Simulation summary

C26H16Te2 [P2/c] was studied in r2SCAN+D4, where its V/N equals 11.5 Å³/atom.
gadolinium orthovanadate [I41/amd] was studied in r²SCAN (remark: doubtful), where its direction-averaged hole mass mh (harmonic mean) equals 6.499 m_0.
HfZrTi2Si8 [Pm] was studied in r²SCAN, where its average DOS within approximately ±0.4 eV of the Fermi level equals 0.264 states/eV per atom.
CuBS2 [P21] (uniaxial [001] strain of +1.5%, laterally clamped) was studied in HSE, where its calculated lowest direct band-gap energy E_dir equals 2.322 eV, its energy relative to the unstrained structure equals 1.682 meV per atom and its σ (uniaxial, tension positive) equals 2.448 GPa. As measured, unstrained CuBS2 (I-42d) has a band gap of 3.61 eV (powder, UV-Vis diffuse reflectance).